DFT results

Cd1 Cu2 O4 Si1 (P-3m1), on the lattice of Cu2ZnSiO4; PBE; magnetization M: 0.04 μ_B/atom
Ga5AlN6 (P3m1), +1% uniaxial strain along [11-20]; GFN1-xTB (tight binding); strain-induced change in total energy: 0.577 meV atom⁻¹; axial stress under uniaxial loading (tensile positive): 1.430 GPa
Ge2 Mo1 Si4 W2 (C2), -3.6% biaxial strain in the (001) plane; PBE; lattice parameter a: 4.515 Å; b: 7.858 Å; c: 6.880 Å; mass per unit volume: 9.812 g/cm3; mean nearest-neighbor separation: 2.588 Å; minimum distance from W to its nearest neighbors: 2.591 Å
Ge1 S2 Sb2 Te2, two-dimensional structure; HSE06@PBE (remark: doubtful); conduction band minimum below the vacuum level: 5.26 eV
Cd1 Ge3 Mg2 O6 (Cm); PBEsol; minimum distance from Ge to its nearest neighbors: 1.910 Å; longest Ge–neighbour distance in the first coordination sphere: 2.204 Å
Ni4 Pd1 Pt1 (R-3m); RPBE; density of states within about 0.2 eV of the Fermi energy: 1.707 states/eV per atom; near-EF spin polarization: -37.55 %; maximum atom-resolved spin moment: 0.536 μ_B
C5 W6 (C2/m); LDA; mass per unit volume: 16.43 g/cm3; mean nearest-neighbor separation: 2.133 Å; lattice parameter a: 5.247 Å; b: 9.089 Å; c: 5.226 Å; ∠(a, c) of the conventional cell: 109.4 deg
Ge1 O8 Zr3 (C2/m); MS2 (remark: doubtful: it includes the strain energy of another functional's geometry); formation energy per atom: -3.09 eV atom⁻¹
Pd3Pt3GeSi2 (P-6), on the lattice of Pd3Ni3GeSi2; RPBE; density of states within about 0.2 eV of the Fermi energy: 0.161 states/eV per atom
Ti (Im-3m); PBE (remark: doubtful: the cell is unstable against strain in DFT); C11: 90.97 GPa; C12: 113.5 GPa; C44: 36.96 GPa
ordered Cd0.25Zn0.75S (P3m1), +2% biaxial strain in the (0001) plane; PBEsol; lattice strain Δd/d0 of the (0001) planes: -1.349 %
ordered GaTe0.5S0.5 (P-6m2), -0.75% biaxial strain in the (0001) plane; HSE06; calculated lowest direct bandgap: 0.692 eV
fcc Co; PBEsol; density of states within about 0.2 eV of the Fermi energy: 1.122 states/eV per atom; ⟨vF⟩: 3.857 10⁵ m/s; near-EF spin polarization: -73.34 %; GH: 118.9 GPa; VRH-averaged elastic modulus E: 305.6 GPa; C11: 331.9 GPa [expt.: Young's modulus 199.7 GPa (β (fcc), 298 K), C11 225 GPa (298 K); Co (ε, hexagonal, P63/mmc): shear modulus 76 GPa]
ordered Ta0.5Nb0.5Co3 (P4/mmm), -1.2% biaxial strain in the (100) plane; SevenNet-0 (machine-learned potential); strain-induced change in total energy: 2.435 meV atom⁻¹; average in-plane stress (tensile positive): -2.787 GPa
ordered PtSe0.25S1.75, two-dimensional structure, +1% biaxial strain in its plane; PBE (remark: doubtful); IP: 6.32 eV
Co1 Ni2 Pt1 Si8 (P4mm); PET-OMat-S (machine-learned potential); K0: 147 GPa